Crystal; Space group; Functional; Mean atomic volume [Å3/atom]; measured
ordered TlBr0.8I0.2; C2/m, #12; AM05; 38.6; -
HfGeN2O; Cc; r2SCAN meta-GGA; 17.0; -
Sn6PbGeSi4; C222, #21; GFN1-xTB (tight binding); 29.2; -
VNiPd6; P4/mmm, #123; DFT (PBEsol); 13.8; -
CrNi2Rh; P4/mmm, #123; OFR2; 11.6; -
Ti3InAl2; P4/mmm, #123; r2SCAN meta-GGA; 17.0; -
rock-salt MgTe; -; DFT (PBEsol); 25.7; MgTe (P63mc): volume = 32.42 Å³/atom (diffraction)
MoAu2; Cmcm, #63; r2SCAN meta-GGA; 16.7; -
HfTiAuCu; P4mm, #99; MACE-MPA-0 (machine-learned potential); 16.9; -
NbWS2Te2; Cm, #8; r2SCAN+D3(BJ); 22.5; -
AsP2S6; P-31m, #162; vdW-DF3-opt1; 18.9; -
MgLaAu2Zn2; C2/m, #12; DFT (PBEsol); 19.9; -